Computed values

When vanadium disulfide (VS₂) (space group No. 194) (fixed NbS₂ cell) is calculated with rev-vdW-DF2, the net magnetic moment is 0.3 μB/atom.
When Ga₂In₂B₄AsP₇ (space group No. 1) (ordered, space group P1, 25% unlike pairs) is calculated with DFT (PBEsol), the formation energy is -0.1 eV/atom.
When CuNpPO (space group No. 129) (ε_[001] = +0.8%, uniaxial) is calculated with r2SCAN meta-GGA, the volume is 15 Å³/atom. In experiments on unstrained CuNpPO (P4/nmm), the volume is 14.57 Å³/atom (100 K, diffraction).
We ran PET-OMat-S (machine-learned potential) on Zn₄CuPt₃ (space group No. 63) and found that its lowest optical phonon at the zone centre (negative if imaginary) is 52.61 cm⁻¹.
We ran rVV10 on C14H18Au2Cl4N2 (space group C2/m) (remark: doubtful) and found that its mean electron effective mass is 1.27 m_e.
We ran BEEF-vdW on ordered NiSe₁.₅S₀.₅ (space group No. 12) (ordered, space group C2/m, 29% unlike pairs) (remark: doubtful: it includes the strain energy of another functional's geometry) and found that its energy relative to the C2/m order with 42% unlike pairs is -1.389 meV/atom.
When Y2TiMoCSi2 (space group P1) is calculated with DFT (PBEsol), the net magnetic moment is 0.0 μB/atom.
We ran DFT (PBEsol) on HgCaGe (space group No. 194) and found that its volume is 24 Å³/atom.
We ran r2SCAN meta-GGA on Sc3BiO7 (space group Cmcm) (on the lattice of Y3BiO7) (remark: doubtful) and found that its hole mass (harmonic mean over directions) is 1.588 m_e.
When Gd₂OS₂ (space group No. 14) is calculated with PBE+U, the lattice constant a is 8.400 Å, the lattice constant b is 7.033 Å, the lattice constant c is 6.968 Å and the β of the conventional cell is 99.10 °. As measured, Gd2OS2 (P21/c) has a = 8.336, b = 6.987, c = 6.923 Å (single crystal, 293 K, single-crystal X-ray diffraction, on the paper's own axes).
We ran DFT-LDA on Al₄Co₆Rh₃Ag₃ (space group No. 8) and found that its net magnetic moment is 0.6 μB/atom.
We ran DFT (PBEsol) on alpha-quartz silica (space group No. 154) and found that its theoretical smallest direct gap is 5.991 eV. In the lab, SiO2 (P42/mnm) shows an optical gap of 8.75 eV (single crystal, 290 K, optical absorption threshold).
We ran r2SCAN meta-GGA on CoZr₂As₂ (space group No. 194) (remark: doubtful) and found that its spin polarisation near the Fermi level is -39.30 %.
When a sheet of TiSn2Se6 is calculated with BLYP (remark: doubtful: the gap is so narrow that the bands may be crossed or inverted), the theoretical band gap is 0.0 eV.
We ran SOGGA11 on wurtzite zinc selenide (space group No. 186) (ε_[112̄0] = +1.5%, uniaxial) and found that its hole mass (harmonic mean over directions) is 0.312 m_e, its energy relative to the unstrained cell is 0.906 meV/atom and its uniaxial stress, positive in tension is 0.967 GPa. In the lab, unstrained ZnSe (F-43m) shows a hole mass of 0.6 m_e (density-of-states).
We ran r²SCAN+D3(BJ)-ATM on Cu2AlGaO4 (space group P-6m2) and found that its formation energy is -1.9 eV/atom.